Simulation summary

AgTl2CrCl6 (C2/m, #12), neutral native chromium interstitial, 30-atom host supercell, chemical potentials taken from the elemental phases; HSE06 hybrid DFT (remark: doubtful: it includes the strain energy of another functional's geometry); E_f: -0.1 eV
V2CSi (P63/mmc), neutral Si vacancy, 32-atom cell, from the pure elements; HSE06 hybrid DFT (remark: doubtful: it includes the strain energy of another functional's geometry); E_f: 2.1 eV
Y8CSe3S4 (R-3m, #166), neutral missing sulfur atom (site 2 of 2), 32 atoms per supercell; DFT-LDA; average DOS within approximately ±0.4 eV of the Fermi level: 0.386 states/eV per atom
Na3Ca3InP4 (P6_3mc, #186), lithium substitutional on sodium, substitution level 1/12; HSE06 hybrid DFT; calculated widest gap in the density of states around E_F: 1.651 eV; calculated highest occupied to lowest unoccupied eigenvalue gap: 1.651 eV
BaZnSi(11-20) slab (P6_3/mmc, #194), film thickness 4.3 Å; HSE06 hybrid DFT; E_vac − E_VBM: 2.9 eV
CaY2O2(101) slab (I4/mmm, #139), film thickness 11.3 Å; MS-PBEl (remark: doubtful); average DOS within approximately ±0.2 eV of the Fermi level: 0.621 states/eV per atom
Y6Al2C(111) slab (Fm-3m, #225), film thickness 16.6 Å; r2SCAN meta-GGA; surface energy per unit area: 1.1 J/m^2
WN (I4_1md, #109); r2SCAN meta-GGA; average volume per atom: 10 Å³ per atom; vs observed: WN (P-6m2): volume 10.23 Å³/atom (diffraction)
CoZnSn, (100)-oriented film, thickness ≈ 10 Å, indices referred to the ordered cell; DFT (PBEsol); average DOS within approximately ±0.2 eV of the Fermi level: 0.690 states/eV per atom
Mg3CdGe2 (Pn-3m, #224); PET-OMat-S (machine-learned potential); average volume per atom: 23 Å³ per atom
In3Ga3AsP5 (Pm, #6); DFT (PBEsol); average volume per atom: 24 Å³ per atom
hexagonal WO3 (P6/mmm), Ag substituting for W, 11.1% Ag; HSE06 hybrid DFT (remark: doubtful); calculated widest gap in the density of states around E_F: 1.061 eV; vs observed: WO3 (hexagonal, P6/mmm): optical gap 3.17 eV (nanostructure, hydrothermal nanosheet film grown with 20% ethanol, UV-Vis Tauc plot)
Pt4NiCu4, (001) film, about 7 Å thick (on the ordered crystal's own axes), with Au for the outermost Cu; r2SCAN meta-GGA (remark: doubtful); average DOS within approximately ±0.2 eV of the Fermi level: 0.888 states/eV per atom
SrCaPI (R3m); DD-r2SCANH; calculated widest gap in the density of states around E_F: 2.810 eV; calculated highest occupied to lowest unoccupied eigenvalue gap: 2.810 eV
Cs4Mg2Cd2Sb3As (Fmm2); DFT (PBEsol) (remark: doubtful: the gap is so narrow that the bands may be inverted); electron effective mass: 0.16 m_0
SrCaCuN (Cmcm, #63); vdW-DF3-opt1; average volume per atom: 21 Å³ per atom